Simulation summary

Within r2SCAN+U, FrCoFeO4 (F-43m) is found to have a net magnetic moment μ of 0.00 μB per atom.

V2ZrLi2O5 (C2/m) was studied in r2SCAN, where its E_form equals -2.68 eV atom⁻¹.

Mo3Cu2K8O16 (P1) was studied in r2SCAN, where its net magnetic moment μ equals 0.00 μB per atom.

LaSr2SbO6 (R-3) was studied in r2SCANh, where its V/N equals 15.1 Å3/atom.

Within r2SCAN+U+rVV10, MoCsBr3 (C2/c) is found to have a V/N of 34.0 Å3/atom.

CrWO3 (R32) was studied in r2SCAN+U, where its V/N equals 10.8 Å3/atom.

FeLuF6 (R-3) was studied in HSE06, where its bandgap calculated with the HSE06 hybrid functional equals 5.58 eV.

TiPdBa2O5 (Pmm2) was studied in r2SCAN, where its E_form equals -2.70 eV atom⁻¹.

OsNiAs4 (P2/m) was studied in r2SCAN, where its net magnetic moment μ equals 0.00 μB per atom.

AlNiLa2O6 (R32) was studied in r2SCAN+U (remark: the magnetic order is undecided), where its net magnetic moment μ equals 0.10 μB per atom.

Within PBE, PdNi3S4 (P42/m) is found to have a V/N of 15.4 Å3/atom.

Within HSE06, InCu3I6 (P31m) is found to have a calculated min. direct gap of 0.43 eV.

ZnLa2Si3 (P6/mmm) was studied in PBE, where its V/N equals 21.9 Å3/atom.

Within HSEsol, CdBaSb2 (I4/mmm) is found to have a net magnetic moment μ of 0.00 μB per atom.

Sr5Mn3As2F10 (Cm) was studied in r2SCAN+U, where its formation energy with respect to competing phases equals -8 meV/atom.

Within r2SCAN, Lu2Y3P4 (C2/m) is found to have a net magnetic moment μ of 0.00 μB per atom.

TiZnBi2O6 (P4mm) was studied in HSE06 with spin-orbit coupling, where its calculated band-gap energy equals 2.06 eV.

Within PBE, NbTmTb2O7 (Cm) is found to have a calculated density of 7.73 g/cm³.

Within rev-vdW-DF2, Th2SbP2 (P4/nmm) is found to have a net magnetic moment μ of 0.00 μB per atom.

Within r2SCAN+rVV10, Ac2GeI2 (R-3m) is found to have an E_form of -1.46 eV atom⁻¹.

BiTl3Br6 (P21/c) was studied in PBE, where its net magnetic moment μ equals 0.00 μB per atom.

Within r2SCAN, Ca3CoMn6O16 (Cm) is found to have a calculated density of 4.40 g/cm³ and a cohesive energy of 5.23 eV atom⁻¹.

Within PBE, HfPbS3 (Pnma) is found to have an E_form of -1.16 eV atom⁻¹.

Within r2SCAN, GaLiS2 (I-42d) is found to have a V/N of 20.0 Å3/atom. Experimentally, GaLiS2 (Pna21) has a volume of 19.90 Å³/atom (diffraction).

Within r2SCAN, CuMnTi2 (P4/nmm) is found to have a calculated density of 6.51 g/cm³, a cohesive energy of 4.26 eV atom⁻¹ and an electronic DOS g(EF) of 0.40 per eV per atom.

K2MgNbF6 (Fm-3m) was studied in r2SCAN, where its V/N equals 14.5 Å3/atom.

Sr3InAs3 (Pnma) was studied in r2SCAN+rVV10, where its V/N equals 29.2 Å3/atom.

AcP (Fm-3m) was studied in PBE, where its E_form equals -1.50 eV atom⁻¹.

SnRb2As2 (Ibam) was studied in r2SCAN+rVV10, where its E_form equals -0.55 eV atom⁻¹.

Within r2SCAN+U, CrMn3O6 (Ia-3) is found to have a calculated density of 4.98 g/cm³ and a formation energy with respect to competing phases of -22 meV/atom.

Within PBE, CrCu2Cl5 (Cm) is found to have a V/N of 21.7 Å3/atom.

Tl2BaCl4 (I-42d) was studied in r2SCAN+rVV10, where its shear modulus equals 12 GPa and its E-modulus equals 31 GPa.